DFT results

Compound  Symmetry  Case  Functional  Result  experimental value
CaTiO3  P4mm  -  r2SCAN meta-GGA  crystal density 3.846 g cm⁻³; mean nearest-neighbor separation 1.976 angstrom; unit-cell parameter a 3.818 angstrom; c-axis lattice parameter 4.027 angstrom; mean bond length between the Ca site and its 12 nearest neighbours 2.776 angstrom  CaTiO3 (orthorhombic, Pnma): density = 4.1 g/cm³
Li2VSe2 (lithium vanadium selenide)  I222  -  DFT (PBEsol)  crystal density 3.650 g cm⁻³; mean nearest-neighbor separation 2.503 angstrom; unit-cell parameter a 5.515 angstrom; cell length b 5.985 angstrom; c-axis lattice parameter 12.28 angstrom  -
AsIn2P  R3m  -  DFT (PBE)  crystal density 4.974 g cm⁻³; mean nearest-neighbor separation 2.607 angstrom; unit-cell parameter a 4.293 angstrom; c-axis lattice parameter 21.05 angstrom; mean bond length between the In site and its 4 nearest neighbours 2.630 angstrom  -
CdHgS2 (cadmium mercury sulfide)  P3m1  -  DFT (PBEsol)  crystal density 6.234 g cm⁻³; mean nearest-neighbor separation 2.533 angstrom; unit-cell parameter a 4.147 angstrom; c-axis lattice parameter 20.23 angstrom; mean bond length between the S site and its 4 nearest neighbours 2.536 angstrom  -
ZrHf2NbSi4 (zirconium hafnium niobium silicide)  Pmmm  -  DFT (PBEsol)  crystal density 8.098 g cm⁻³; mean nearest-neighbor separation 2.671 angstrom; unit-cell parameter a 3.778 angstrom; cell length b 4.675 angstrom; c-axis lattice parameter 7.588 angstrom; mean bond length between the Zr site and its 4 nearest neighbours 2.673 angstrom  -
SnGe7  P-43m  -  DFT (PBEsol)  crystal density 5.346 g cm⁻³; mean nearest-neighbor separation 2.497 angstrom; unit-cell parameter a 5.797 angstrom; mean bond length between the Sn site and its 4 nearest neighbours 2.592 angstrom  -
CNTaV  R3m  -  DFT (PBEsol)  crystal density 10.92 g cm⁻³; mean nearest-neighbor separation 2.098 angstrom; unit-cell parameter a 3.035 angstrom; c-axis lattice parameter 14.75 angstrom; mean bond length between the V site and its 6 nearest neighbours 2.116 angstrom  -
cubic O3SrTi  Pm-3m  started as Pmmm  DFT-LDA  crystal density 5.291 g cm⁻³; mean nearest-neighbor separation 2.091 angstrom; unit-cell parameter a 3.862 angstrom; shortest Ti–X distance (X any atom) 1.931 angstrom  density = 5.13 g/cm³ (specific gravity), a = 3.905 Å (cubic perovskite, single crystal, XRD)
GdY3Ni4Sb4  P-43m  -  DFT (PBEsol)  crystal density 7.677 g cm⁻³; mean nearest-neighbor separation 2.720 angstrom; unit-cell parameter a 6.281 angstrom; mean bond length between the Gd site and its 4 nearest neighbours 2.720 angstrom  -
γ-BrCu  F-43m  started as I-4m2  PBE+D3(BJ)  crystal density 5.283 g cm⁻³; mean nearest-neighbor separation 2.447 angstrom; unit-cell parameter a 5.650 angstrom; shortest Cu–X distance (X any atom) 2.447 angstrom  density = 5.132 g/cm³ (γ, 289 K, pycnometry), a = 5.691 Å (sphalerite, 298 K)
NaPbI3 (sodium lead iodide)  Pm-3m  -  r2SCAN meta-GGA  crystal density 4.026 g cm⁻³; mean nearest-neighbor separation 3.420 angstrom; unit-cell parameter a 6.316 angstrom; mean bond length between the Na site and its 12 nearest neighbours 4.466 angstrom  -
As3ScSeTe2  R3m  -  PBE+D3(BJ)  crystal density 6.066 g cm⁻³; mean nearest-neighbor separation 2.747 angstrom; unit-cell parameter a 3.948 angstrom; c-axis lattice parameter 36.74 angstrom; average distance from the As site to its first coordination shell 3.143 angstrom  -
Pd3TeSe5  P3m1  -  PBE+D3(BJ)  crystal density 7.770 g cm⁻³; mean nearest-neighbor separation 2.557 angstrom; unit-cell parameter a 3.810 angstrom; c-axis lattice parameter 14.31 angstrom; mean bond length between the Pd site and its 6 nearest neighbours 2.562 angstrom  -
Ag2CO3  C2/m  -  DFT (PBE)  crystal density 5.442 g cm⁻³; mean nearest-neighbor separation 1.700 angstrom; unit-cell parameter a 9.277 angstrom; cell length b 5.170 angstrom; c-axis lattice parameter 7.369 angstrom; angle between the a and c axes of the conventional cell 107.8 °  Ag2CO3 (monoclinic, P21/m): density = 6.077 g/cm³ (293 K)
CaO6PtSrZr  Pmmm  -  DFT (PBEsol)  crystal density 6.497 g cm⁻³; mean nearest-neighbor separation 2.152 angstrom; unit-cell parameter a 4.103 angstrom; cell length b 5.604 angstrom; c-axis lattice parameter 5.668 angstrom; mean bond length between the Pt site and its 6 nearest neighbours 1.989 angstrom  -
Ag  -  -  DFT (PBEsol)  crystal density 10.78 g cm⁻³; mean nearest-neighbor separation 2.865 angstrom; unit-cell parameter a 4.051 angstrom; mean bond length between the Ag site and its 12 nearest neighbours 2.865 angstrom  density = 10.5 g/cm³ (pure), a = 4.086 Å (fcc, 298 K)